Computed values

[r²SCAN] Sc₂TiGe (space group No. 63): volume = 19 Å³ per atom
[r²SCAN] Ag₄AlGaB₂S₈ (space group No. 5): theoretical smallest direct gap = 2.421 eV
[BEEF-vdW] Fe₂Co₅Ni₃ (space group No. 156), with the lattice vectors of Ru₂Co₅Ni₃: theoretical band gap = 0.0 eV
[PBEsol] γ-CsPbI₃ (space group No. 62): volume = 44 Å³ per atom; vs experiment: volume = 44.51 Å³/atom (295 K, diffraction)